| crystal | symmetry | system | theory | remark | volume per atom [Å^3/atom] | experiment |
|---|---|---|---|---|---|---|
| monoclinic Ca$_{2}$InAgTe$_{4}$ | P2/m | - | r2SCAN | - | 30.3 | - |
| cubic Nb$_{3}$Ir | Pm$\bar{3}$n | - | MACE-MPA-0 (machine-learned potential) | - | 17.4 | volume 16.92 Å³/atom (diffraction) |
| monoclinic ordered Mg$_{3}$Pd$_{4}$Sb$_{0.5}$As$_{0.5}$ | P2/m | +0.5% biaxial strain in the (001) plane | PBEsol | - | 15.9 | - |
| tetragonal Pd$_{2}$CuGa | P4/mmm | +1.6% biaxial strain in the (001) plane | HISS | - | 13.9 | - |
| Ir3Fe3Cu2 | Cmmm | -3.6% biaxial strain in the (001) plane | PBEsol | - | 12.0 | - |
| trigonal Mn$_{2}$Rh$_{3}$Sb | P$\bar{3}$m1 | - | r2SCAN | - | 15.2 | - |
| orthorhombic LaCoIrAsP | C222 | - | MS-PBEl | - | 17.6 | - |
| orthorhombic ordered Mg$_{0.25}$Zn$_{0.75}$Se$_{0.5}$Te$_{0.5}$ | Cmm2 | - | PET-MAD-S 1.6 (machine-learned potential) | - | 26.6 | - |
| cubic La$_{3}$Ag$_{3}$Bi$_{4}$ | I$\bar{4}$3d | - | PBEsol | - | 27.0 | - |
| trigonal ordered Ba$_{1.5}$Sr$_{0.5}$GeO$_{3}$ | P$\bar{3}$m1 | -1% biaxial strain in the (10-10) plane | PBEsol | - | 18.1 | - |
| LaAuOS | Cmme | - | r2SCAN | - | 19.5 | - |
| trigonal ordered Si$_{0.25}$Ge$_{0.75}$ | P3m1 | - | GFN1-xTB (tight binding) | - | 23.6 | - |
| tetragonal CuCoSn$_{4}$ | I422 | - | r2SCAN | - | 19.2 | - |
| tetragonal Ca$_{4}$Hf$_{3}$RuO$_{12}$ | P4/mmm | - | r2SCAN | - | 13.1 | - |
| monoclinic ordered ZnTe$_{0.25}$S$_{0.25}$Se$_{0.5}$ | Cm | - | Stillinger-Weber (force field) | - | 23.6 | - |
| ZnCu2Al3 | P4/mmm | - | SevenNet-0 (machine-learned potential) | doubtful: it relaxed to a cell whose proportions differ from the given one's by over 8% | 14.3 | - |
| tetragonal Au$_{4}$Sn | I4/m | - | PBEsol | - | 18.1 | - |
| tetragonal Ag$_{2}$BaNb$_{2}$O$_{7}$ | I4/mmm | - | MACE-MPA-0 (machine-learned potential) | - | 14.9 | - |
| tetragonal Co$_{4}$Pt$_{5}$Cd | P4/mmm | - | PET-OMat-S (machine-learned potential) | - | 14.3 | - |
| tetragonal La$_{4}$BiS$_{7}$ | P$\bar{4}$m2 | - | HISS | - | 24.0 | - |
| tetragonal Fe$_{2}$NiPd | P4/mmm | - | SevenNet-0 (machine-learned potential) | - | 12.4 | - |
| trigonal ZrTaGaC | P3m1 | - | r2SCAN | - | 15.4 | - |
| trigonal Hf$_{2}$TaS$_{5}$Te | P3m1 | -0.8% biaxial strain in the (0001) plane | r2SCAN+D3(BJ) | - | 22.2 | - |
| orthorhombic tridymite (silicon dioxide) | C222$_{1}$ | +2% uniaxial strain along [100] | PBEsol | - | 15.8 | unstrained SiO2 (C2221): volume 15.08 Å³/atom (diffraction) |
| orthorhombic LaPtNi$_{3}$Pd | Imma | - | PBEsol | - | 15.4 | - |
| Mg2GaAl3O8 | R3m | +2.4% biaxial strain in the (10-10) plane | SevenNet-l3i5 (machine-learned potential) | - | 10.2 | - |
| rhombohedral ordered NaBr$_{0.5}$I$_{0.5}$ | R$\bar{3}$m | - | MS0 | - | 29.6 | - |
| tetragonal Ca$_{2}$Au$_{4}$Zn$_{3}$Ga | P$\bar{4}$m2 | - | r2SCAN | - | 20.0 | - |
| tetragonal Cu$_{2}$SiTe$_{4}$ | I$\bar{4}$2m | - | MACE-MPA-0 (machine-learned potential) | - | 28.3 | - |
| triclinic Ga$_{2}$TeSe$_{2}$ | P1 | - | r2SCAN | - | 27.6 | Ga2TeSe2 (I41md): volume 28.26 Å³/atom (diffraction) |
| orthorhombic K$_{2}$SI$_{3}$Br$_{3}$ | Fmm2 | +2.4% biaxial strain in the (001) plane | LDA | - | 30.8 | - |
| monoclinic C$_{5}$FeO$_{5}$ | C2/c | - | HSE06+D3 | - | 15.9 | volume 16.01 Å³/atom (diffraction) |